Cs2AgInCl6 double perovskite: theory against experiment

Lattice constant a
- calculated, r²SCAN: 10.51 Å
- calculated, LDA: 10.19 Å
- calculated, BEEF-vdW: 10.81 Å
- calculated, PBE: 10.65 Å
- calculated, revPBE: 10.91 Å
- calculated, RPBE: 10.99 Å
- calculated, rVV10: 10.54 Å
- calculated, revTPSS: 10.54 Å
- calculated, HSE06: 10.61 Å
- calculated, optB88-vdW: 10.51 Å
- calculated, optB86b-vdW: 10.46 Å
- calculated, AM05: 10.5 Å
- calculated, r2SCANh: 10.51 Å
- calculated, PBEsol: 10.38 Å
- expt.: 10.481 Å (cubic double perovskite (elpasolite), powder XRD)

Highest zone-center phonon (calculated without LO-TO splitting)
- calculated, PET-OMAD-S (machine-learned potential): 271.9 cm⁻¹
- calculated, PBE+D3(BJ): 270.6 cm⁻¹
- calculated, r2SCAN+rVV10: 293 cm⁻¹
- calculated, r²SCAN: 282.6 cm⁻¹
- calculated, PBEsol: 275.9 cm⁻¹
- calculated, MACE-MPA-0 (machine-learned potential): 266.2 cm⁻¹
- calculated, HSE06: 280.6 cm⁻¹
- calculated, PBE: 255.5 cm⁻¹
- calculated, optB88-vdW: 273.4 cm⁻¹
- calculated, PBEsol+D4: 285.4 cm⁻¹
- expt.: 298 cm⁻¹ (powder, Raman spectroscopy)

Volume
- calculated, r2SCAN+D4: 28.72 Å³/atom
- calculated, HSE06+D3: 28.23 Å³/atom
- calculated, r2SCAN0: 28.95 Å³/atom
- calculated, SevenNet-0 (machine-learned potential): 30.52 Å³/atom
- calculated, PET-OMAD-S (machine-learned potential): 27.97 Å³/atom
- calculated, PBE: 30.23 Å³/atom
- calculated, PET-OMat-S+D3(BJ) (machine-learned potential): 29.01 Å³/atom
- calculated, LDA: 26.45 Å³/atom
- calculated, r2SCANh: 29.04 Å³/atom
- calculated, MS-B86bl: 31.31 Å³/atom
- calculated, PBEsol: 27.98 Å³/atom
- calculated, PBE0: 29.74 Å³/atom
- calculated, HSE06: 29.81 Å³/atom
- calculated, MACE-MPA-0 (machine-learned potential): 30.61 Å³/atom
- expt.: 28.68 Å³/atom (213 K, diffraction)